First-principles data

We ran DFT-LDA on CsDyCdSe3 [Cmcm] and found that its atomic volume is 28.9 A^3/atom. Experiment gives CsDyCdSe3 (Cmcm) a volume of 31.00 Å³/atom (153 K, diffraction).